How well do first-principles methods describe CBrN (Pmmn)?

### Highest zone-center phonon (calculated without LO-TO splitting)
| source | value | notes |
|---|---|---|
| HSE06+D3 | 2332 cm⁻¹ | calculated |
| PBEsol+D3(BJ) | 2220 cm⁻¹ | calculated |
| r2SCAN+D3(BJ) | 2244 cm⁻¹ | calculated |
| rVV10 | 2163 cm⁻¹ | calculated |
| PET-OMat-S+D3(BJ) (machine-learned potential) | 2220 cm⁻¹ | calculated |
| measured | 2190 cm⁻¹ | polycrystal, 78 K, Raman |

### Density
| source | value | notes |
|---|---|---|
| r2SCAN+D4 | 2.66 g/cm³ | calculated |
| r2SCAN+rVV10 | 2.76 g/cm³ | calculated |
| rVV10 | 2.745 g/cm³ | calculated |
| HSE06+D3 | 2.448 g/cm³ | calculated |
| measured | 2.01 g/cm³ | 291 K |

### Formation energy
| source | value | notes |
|---|---|---|
| r2SCAN+rVV10 | 0.516 eV/atom | calculated |
| vdW-DF3-opt1 | 0.383 eV/atom | calculated |
| PBEsol+D3(BJ)-ATM | 0.406 eV/atom | calculated |
| r2SCAN+D4 | 0.513 eV/atom | calculated |
| HSE06+D3 | 0.533 eV/atom | calculated |
| SevenNet-l3i5+D3(BJ) (machine-learned potential) | 0.34 eV/atom | calculated |
| r2SCAN+D3(BJ)-ATM | 0.384 eV/atom | calculated |
| RPA@r2SCAN | 0.441 eV/atom | calculated |
| r2SCAN+D3(BJ) | 0.384 eV/atom | calculated |
| rVV10 | 0.304 eV/atom | calculated |
| PET-MAD-S 1.6+D3(BJ) (machine-learned potential) | 0.362 eV/atom | calculated |
| measured | 33.58 kcal/mol, or 0.4854 eV/atom | formation enthalpy, 298 K |
| measured | 32.5 kcal/mol, or 0.47 eV/atom | formation enthalpy, 298 K, alkaline hydrolysis calorimetry |